compound; symmetry; system; experimental value; theory; remark; result
rubidium yttrium telluride (RbYTe2); P63/mmc; -; -; DD-PBE0; -; calculated smallest valence-to-conduction band gap at the same k-point 3.004 eV
Ba2Au2In; Immm; -; -; r2SCAN+SOC; -; cell volume per atom 30.7 Å^3/atom
ZrV2C2; R-3m; -; -; r2SCAN-L; -; heat of formation -0.62 eV/atom
CsRb2Na3P2; R-3m; -; -; MACE-MPA-0 (machine-learned potential); -; cell volume per atom 37.3 Å^3/atom
intermetallic TaV; P4/nmm; (2,2) superlattice; -; PBEsol+DMFT; -; "largest screened d-shell local moment in the paramagnetic phase 0.409 μB; largest instantaneous d-shell magnetic moment 1.914 μB; quasiparticle mass enhancement 1.260"
W4Mo; Fmmm; +0.8% uniaxial strain along [010]; -; r2SCAN; -; lowest optical phonon frequency at Γ (imaginary shown as negative) 81.13 cm-1
Hf4CN2; I-4m2; -; -; PET-MAD-S 1.6 (machine-learned potential); -; "G_H 146.8 GPa; E_Hill 350.9 GPa; C11 428.8 GPa; C12 74.81 GPa; C13 76.22 GPa; C33 411.8 GPa"
potassium yttrium selenide (KYSe2); R-3m; -; -; PBEsol; without LO-TO splitting; ω_max(Γ) 211 cm-1
Ga4PAs2Sb; P-42m; -; -; LDA; -; θ_D from the mean sound velocity 330.8 K
cubic scandium nitride; -; -; volume = 11.39 Å³/atom (diffraction); r2SCAN-L; -; cell volume per atom 11.4 Å^3/atom
silver cadmium gallium selenide (AgCd2GaSe4); I-42m; -; AgCd2GaSe4 (Pmn21): band gap = 1.7 eV (293 K, optical absorption edge); PBE0; -; calculated band gap 2.03 eV
intermetallic Nb2MoRu; P4/mmm; -; -; r2SCAN; -; "length of lattice vector a 4.511 Å; c-axis lattice parameter 3.186 Å; theoretical density 9.806 g/cm³; mean NN distance 2.761 Å"